[r²SCAN] InGeSiP (No. 9): optical permittivity ε_opt = 13.39
[r2SCAN+U] VRhO4 (No. 78): optical permittivity ε_opt = 13.36, min ω_opt(Γ) = 107 cm⁻¹, highest zone-centre phonon wavenumber with the longitudinal-optical (LO) correction = 809 cm⁻¹
[r2SCANh] SnWO4 (P213): optical permittivity ε_opt = 3.87, min ω_opt(Γ) = 49 cm⁻¹, highest zone-centre phonon wavenumber with the longitudinal-optical (LO) correction = 992 cm⁻¹
[HSE06, on the structure from r2SCAN+U] Ti2MnCu2O8 (No. 5): optical permittivity ε_opt = 5.31
[r²SCAN] ordered Sr2BeGe0.5Si1.5O7 (No. 8): optical permittivity ε_opt = 2.87, min ω_opt(Γ) = 73 cm⁻¹, highest zone-centre phonon wavenumber with the longitudinal-optical (LO) correction = 1066 cm⁻¹
[HSE06, on the structure from r2SCAN+U] CuTiO3 (Cc): optical permittivity ε_opt = 5.45
[r²SCAN] tetragonal BaTiO3 (P4mm): optical permittivity ε_opt = 5.44, min ω_opt(Γ) = -127 cm⁻¹, highest zone-centre phonon wavenumber with the longitudinal-optical (LO) correction = 742 cm⁻¹; vs experiment: electronic permittivity 5.3 (tetragonal perovskite, single crystal, ellipsometry)
[HSE06, on the structure from r2SCAN+U] MnTiSiO5 (C2/c): optical permittivity ε_opt = 4.08